Calculated properties

| Formula | Space group | Case | measured | Functional | Magnetization M [μ_B/atom] |
|---|---|---|---|---|---|
| LaFeO$_3$ | Pm-3m, cubic | under 3 GPa | LaFeO3 (orthorhombic perovskite, Pnma) at ambient pressure: saturation moment per atom = 0.0088 μB (single crystal, in a saturating field, weak ferromagnetic moment of canted antiferromagnet) | PBE | 0.5 |
| CrSBr | Pmmn, orthorhombic | AFM stacking of FM (110) layers | CrSBr (orthorhombic layered van der Waals, Pmmn): saturation moment per atom = 0.9167 μB (single crystal, in a saturating field, magnetization) | rev-vdW-DF2 | 0.0 |
| FePd$_2$PtNi$_4$ | P4mm, tetragonal | - | - | PBEsol | 0.8 |
| CoNiF4 | Cmmm | +3.6% biaxial strain in the (001) plane, other dimensions held | - | mBJ | 0.2 |
| CaGd$_2$HgO$_5$ | I4/mcm, tetragonal | - | - | PBE+U | 1.6 |
| CaCoO$_2$ | P4/mmm, tetragonal | - | - | r2SCAN+rVV10 | 0.6 |
| bcc Fe | - | - | saturation moment per atom = 2.22 μB (magnetization) | rSCAN | 2.7 |
| Mn$_2$Tl$_3$V$_3$O$_{14}$ | P31m, trigonal | - | - | PBE+U | 0.2 |
| Ag$_4$MnVO$_6$ | C2/c, monoclinic | - | - | PBE+U | 0.3 |
| SrMnS$_3$ | P6$_3$mc, hexagonal | - | - | r2SCAN | 0.6 |
| HfMoN$_2$F$_2$ | P-4m2, tetragonal | - | - | HSE06 | 0.3 |
| Rb$_2$LiCr$_3$F$_{12}$ | R-3m, rhombohedral | - | - | r2SCAN | 0.5 |